In the lab, Li4Ge5O12 (P-1) shows a volume of 9.88 Å³/atom (diffraction). triclinic Li4Ge5O12 (space group P-1, No. 2) was studied in r²SCAN, where its volume equals 9.9 Å³/atom.

Within r2SCAN+rVV10, monoclinic PaBiTe4 (space group P2/m, No. 10) is found to have a volume of 37.6 Å³/atom.

trigonal ScBaKF6 (space group P-31c, No. 163) was studied in r²SCAN, where its volume equals 18.7 Å³/atom.

Within r²SCAN, trigonal ZnHg2K3F9 (space group P-3m1, No. 164) is found to have a volume of 16.5 Å³/atom.

triclinic C27H24FeN2 (space group P1, No. 1) was studied in r2SCAN+rVV10, where its volume equals 9.1 Å³/atom.

monoclinic Ga3TlK2I6 (space group C2/m, No. 12) was studied in r2SCAN+rVV10, where its volume equals 38.6 Å³/atom.

Within r²SCAN, LaRh2Sn4 (space group Pnma) is found to have a volume of 21.8 Å³/atom.

monoclinic Ti2ScSe4 (space group C2/m, No. 12) was studied in r²SCAN, where its volume equals 21.4 Å³/atom.

orthorhombic NbScB3 (space group Cmcm, No. 63) was studied in r²SCAN, where its volume equals 10.5 Å³/atom.

cubic Mn4MoTi (space group F-43m, No. 216) was studied in r²SCAN, where its volume equals 14.0 Å³/atom.

Nb5RhIr4 (space group P4/mmm) was studied in r²SCAN, where its volume equals 15.8 Å³/atom.

triclinic C12H28O4P2PtS4 (space group P-1, No. 2) was studied in r2SCAN+rVV10, where its volume equals 10.3 Å³/atom.

Within r2SCAN+rVV10, orthorhombic Bi2MgCaNa2 (space group Pmc2_1, No. 26) is found to have a volume of 29.0 Å³/atom.

Within r²SCAN, monoclinic Ac2LaRb3O6 (space group C2/m, No. 12) is found to have a volume of 20.9 Å³/atom.

Within r²SCAN, orthorhombic Ag3LaCa (space group Cmcm, No. 63) is found to have a volume of 25.7 Å³/atom.

Within r2SCAN+rVV10, monoclinic ULa2K2Se6 (space group C2/m, No. 12) is found to have a volume of 33.7 Å³/atom.

Within r²SCAN, orthorhombic AlGa2CuIr2Ti3 (space group Amm2, No. 38) is found to have a volume of 14.8 Å³/atom.

Within r2SCAN+rVV10, monoclinic NbFeTe5 (space group P2_1/m, No. 11) is found to have a volume of 27.2 Å³/atom.

monoclinic Ge2AsTe4 (space group C2/m, No. 12) was studied in r2SCAN+rVV10, where its volume equals 28.0 Å³/atom.

Within r²SCAN, tetragonal Ru5NiSc2B2 (space group P4/mbm, No. 127) is found to have a volume of 12.7 Å³/atom.

triclinic V3Bi3Sr2O14 (space group P-1, No. 2) was studied in r²SCAN, where its volume equals 15.1 Å³/atom.

Within r2SCAN+rVV10, hexagonal NdPrCl6 (space group P-6, No. 174) is found to have a volume of 25.4 Å³/atom.

Within r2SCAN+U, trigonal RhNiAcO6 (space group P312, No. 149) is found to have a volume of 13.1 Å³/atom.

Within r²SCAN, monoclinic MoTi8Si2 (space group C2/m, No. 12) is found to have a volume of 16.3 Å³/atom.